{"formula": "MgZr(PO4)2·4H2O", "sg": "P-1", "xc": "HSE", "calculated direct band gap [eV]": 6.48}
{"formula": "rutile SnO2", "lab value": "formation enthalpy -581 kJ/mol (tetragonal, 293 K)", "xc": "the RPA on formation and cohesion (on r2SCAN's orbitals)", "remark": "from white Sn", "RPA formation energy [eV/atom]": -1.95}
{"formula": "NaCl-type SnSe", "lab value": "SnSe (alpha-SnSe, GeS type, orthorhombic Pnma): bulk modulus 31.1 GPa (synchrotron powder XRD in DAC)", "xc": "r²SCAN", "K0 [GPa]": 53}
{"formula": "wurtzite InP", "sg": "P63mc", "lab value": "InP (P63mc): band gap 1.42 eV (nanostructure, 300 K, photoluminescence)", "xc": "HSE", "calculated Eg [eV]": 1.4}
{"formula": "monoclinic GaAlO3", "lab value": "GaAlO3 (alloy, R-3c): band gap 6.45 eV (film, XPS energy-loss onset)", "xc": "G0W0 with spin-orbit coupling", "calculated Eg [eV]": 6.2}
{"formula": "antifluorite Na2Se", "sg": "No. 225", "lab value": "cohesive energy 2.72 eV per atom (heats of formation), formation enthalpy -342 kJ/mol (298 K, thermochemical tables)", "xc": "the RPA on formation and cohesion (on r2SCAN's orbitals)", "cohesive energy in the random-phase approximation [eV/atom]": 2.77, "RPA formation energy [eV/atom]": -1.31}
{"formula": "TiSn2O6", "sg": "P42/mnm", "xc": "HSE", "calculated direct band gap [eV]": 3.54, "calculated band gap with SOC [eV]": 3.54}
{"formula": "zinc-blende MgSe", "lab value": "band gap 4.0 eV (zincblende)", "xc": "HSE", "calculated direct band gap [eV]": 3.67}
{"formula": "K2Ag2HfTe4(010)", "sg": "No. 21", "xc": "r2SCAN+rVV10", "ionization potential (IP) [eV]": 3.1}
{"formula": "Th2C2Sb(31-1)", "sg": "No. 15", "xc": "r²SCAN", "surface energy γ [J/m^2]": 0.8}
{"formula": "Zr2NiAl3", "sg": "No. 166", "xc": "r²SCAN", "K0 [GPa]": 131}
{"formula": "rock-salt MnN", "sg": "Fm-3m", "xc": "PBEsol+DMFT at 600 K, paramagnetic", "largest DMFT instantaneous local moment m_inst along the spin quantisation axis [μB]": 3.89, "largest dynamically screened local magnetic moment along a single axis in the paramagnetic phase (DMFT) [μB]": 3.71, "band gap of the paramagnetic state from DMFT [eV]": 0.0}
{"formula": "WSi", "sg": "No. 129", "xc": "r²SCAN", "formation energy [eV/atom]": -0.2}
{"formula": "Zr6PtSb2", "sg": "P-62m", "xc": "r²SCAN", "ρ [g cm⁻³]": 8.26, "formation energy with respect to competing phases [meV/atom]": -46, "crystal binding energy relative to isolated atoms [eV/atom]": 5.81, "total DOS at the Fermi energy [per eV per atom]": 0.65}
{"formula": "GdCrB4", "sg": "No. 55", "xc": "HSE", "calculated Eg [eV]": 0.0}
{"formula": "ZrRhSn(10-10)", "sg": "No. 190", "xc": "r²SCAN", "surface energy γ [J/m^2]": 1.6}